Calculated properties

TcF2Cl2 (Cmmm, orthorhombic), neutral Tc antisite on the Cl site, calculated in a cell of 30 atoms | r²SCAN | D(E) averaged from about 0.4 eV below to about 0.4 eV above EF 0.683 states/eV per atom
SrRuGe3 (P6_3/mmc, hexagonal) | r2SCAN+SOC (remark: doubtful: the average over energy may be far from the value at the Fermi level itself, and can even change the other way) | D(E) averaged from about 0.4 eV below to about 0.4 eV above EF 0.349 states/eV per atom
L12 ZrRh3 (Pm-3m), Hf substituting for Zr, 1 in 8 | r2SCAN+D3(BJ)+SOC | D(E) averaged from about 0.4 eV below to about 0.4 eV above EF 0.843 states/eV per atom
Hf2Rh (Fd-3m, cubic) | vdW-DF3-opt2 | D(E) averaged from about 0.4 eV below to about 0.4 eV above EF 0.926 states/eV per atom
Nb6Mo5Al (C2/m, monoclinic), Ti substitutional on Nb (next to 2 Al, 6 Mo and 6 Nb), 1 in every 12 substituted | r2SCAN+SOC | D(E) averaged from about 0.4 eV below to about 0.4 eV above EF 0.651 states/eV per atom
Ti5Te4 (I4/m, tetragonal), Co substitutional on Ti (12-fold site), dopant: Co, 6.67% | GGA-PBEsol | D(E) averaged from about 0.4 eV below to about 0.4 eV above EF 0.831 states/eV per atom | spin polarisation near the Fermi level -7.98 % | net spin magnetisation per cell 1.921 Bohr magnetons | maximum spin magnetic moment on a single atom 1.444 Bohr magnetons
SrYZn2Ga2 (C2/m, monoclinic), La substitutional on Sr, 1 in every 4 substituted | GGA-PBEsol | D(E) averaged from about 0.4 eV below to about 0.4 eV above EF 0.427 states/eV per atom
La2Cu9Mn3P7 (P-6, hexagonal), Sb substitutional on P (next to 3 Cu and 6 Mn), 1 in every 14 substituted | GGA-PBEsol (remark: not the ground state) | D(E) averaged from about 0.4 eV below to about 0.4 eV above EF 0.441 states/eV per atom | spin polarisation near the Fermi level -15.29 % | net spin magnetisation per cell 20.27 Bohr magnetons | maximum spin magnetic moment on a single atom 3.087 Bohr magnetons
BaMg2AuAg (I4mm, tetragonal), K substitutional on Ba, 1 in every 5 substituted | r²SCAN | D(E) averaged from about 0.4 eV below to about 0.4 eV above EF 0.479 states/eV per atom
MnFe2Al (F-43m, cubic), neutral vacant Al site, calculated in a cell of 32 atoms | HSE06 | D(E) averaged from about 0.4 eV below to about 0.4 eV above EF 0.476 states/eV per atom | spin polarisation near the Fermi level -8.21 % | net spin magnetisation per cell 27.33 Bohr magnetons | maximum spin magnetic moment on a single atom 3.842 Bohr magnetons
Ca6Ag16N (Im-3m, cubic), neutral C interstitial, calculated in a cell of 46 atoms | GGA-PBEsol | D(E) averaged from about 0.4 eV below to about 0.4 eV above EF 0.383 states/eV per atom
cubic perovskite strontium ferrate(IV) | HSE06 | D(E) averaged from about 0.4 eV below to about 0.4 eV above EF 0.080 states/eV per atom | spin polarisation near the Fermi level 98.44 % | maximum spin magnetic moment on a single atom 3.639 Bohr magnetons [measured: ordered moment 2.96 μB (cubic perovskite, single crystal, for Fe, 2 K, single-crystal neutron diffraction)]
Fe5Al6 (C2/m, monoclinic), Mn substitutional on Fe (8-fold site), 1 in every 15 substituted | GGA-PBEsol | D(E) averaged from about 0.4 eV below to about 0.4 eV above EF 0.928 states/eV per atom | spin polarisation near the Fermi level -44.03 % | net spin magnetisation per cell 12.24 Bohr magnetons | maximum spin magnetic moment on a single atom 2.386 Bohr magnetons
τ-manganese aluminum, Mg substitutional on Mn, 1 in every 16 substituted | r2SCAN+rVV10 | D(E) averaged from about 0.4 eV below to about 0.4 eV above EF 0.521 states/eV per atom | spin polarisation near the Fermi level -34.60 % | net spin magnetisation per cell 40.88 Bohr magnetons | maximum spin magnetic moment on a single atom 3.066 Bohr magnetons
Ir2CoGa4 (R-3m, rhombohedral), Rh substitutional on Ir, 1 in every 8 substituted | r²SCAN | D(E) averaged from about 0.4 eV below to about 0.4 eV above EF 0.524 states/eV per atom
Au6Ag15Zn10Ni2 (P1, triclinic), distant dopant pair | r2SCAN+rVV10 | D(E) averaged from about 0.4 eV below to about 0.4 eV above EF 0.330 states/eV per atom